We ran PBE+D3(BJ) on ScSbSe2Te in No. 160 (under biaxial strain of +0.8% in the (0001) plane) and found that its lattice constant a is 4.010 Å, its lattice constant c is 57.36 Å, its density is 5.642 g/cm³, its mean distance to the nearest neighbour is 2.823 Å, its shortest distance from Se to its first shell of neighbours is 2.646 Å and its longest distance from Se to its first shell of neighbours is 2.976 Å. When In2GaSb3 in No. 44 is calculated with PET-OMat-S (machine-learned potential) (remark: without LO-TO splitting), the highest zone-center phonon is 191 cm-1. We ran PBE0@PBE on Li2GeS3 in No. 36 and found that its theoretical band gap is 4.25 eV. When wurtzite CdS in No. 186 is calculated with PBEsol, the lowest optical phonon at the zone centre (negative if imaginary) is 43.17 cm⁻¹. We ran PBE+SOC on cubic BaTiO3 in No. 221 and found that its energy relative to the Amm2 structure is 10.53 meV/atom. When ordered Sc0.5Al0.5N in No. 156 is calculated with PBE, the volume is 12.6 Å³/atom. We ran PET-OMat-S+D3(BJ) (machine-learned potential) on a free-standing 2D crystal of SnGeBi4Se8 (under an in-plane biaxial strain of +1%) and found that its energy relative to the unstrained cell is 0.931 meV/atom and its mean in-plane stress, positive in tension is 0.717 N/m. We ran WC on HoB2 in P6/mmm (+2% biaxial strain in the (0001) plane) (remark: doubtful) and found that its density of states within about 0.2 eV of the Fermi level is 4.808 states/eV per atom and its spin polarisation near the Fermi level is -93.01 %. When Sc2GaAlO6 in No. 187 is calculated with HSEsol, the theoretical band gap is 4.92 eV. When wurtzite CdSe in P63mc (-0.5% uniaxial strain along [0001]) is calculated with PBE, the lattice constant a is 4.394 Å, the lattice constant c is 7.124 Å, the density is 5.335 g/cm³, the mean distance to the nearest neighbour is 2.684 Å, the shortest distance from Se to its first shell of neighbours is 2.684 Å and the longest distance from Se to its first shell of neighbours is 2.687 Å. In the lab, unstrained CdSe (P63mc) shows a density of 5.75 g/cm³ (300 K). In the lab, unstrained CdSe (hexagonal, P63mc) shows a = 4.299, c = 7.01 Å. We ran HSE06@PBE on ordered In0.5Ga0.5N in No. 115 (-3% (001) biaxial strain, out-of-plane dimension fixed) and found that its theoretical band gap is 1.43 eV. When In0.5Ga0.5N (alloy, wurtzite, P63mc) is measured, the band gap is 1.75 eV (film, 295 K, optical absorption). We ran PBEsol on In2GaP3 in P3m1 (on the lattice of In2GaAs3) and found that its mean distance to the nearest neighbour is 2.536 Å and its mean distance from the P site to its 4 nearest neighbours is 2.580 Å. We ran PBEsol on AuCuSn2 in No. 164 ([0001] axis strained by +3.6%, remaining dimensions unchanged) and found that its mean distance to the nearest neighbour is 2.726 Å, its shortest distance from Cu to its first shell of neighbours is 2.713 Å and its longest distance from Cu to its first shell of neighbours is 2.738 Å. When HfSnSi2O8 in I-4m2 is calculated with LDA (remark: doubtful: it includes the strain energy of another functional's geometry), the formation energy is -3.06 eV/atom. We ran GLLB-SC on SnSi2Ge3 in No. 21 (under biaxial strain of -2% in the (001) plane) and found that its theoretical smallest direct gap is 0.434 eV. We ran LDA on Mg2HgZnO4 in No. 107 (remark: doubtful: it includes the strain energy of another functional's geometry) and found that its formation energy is -1.89 eV/atom.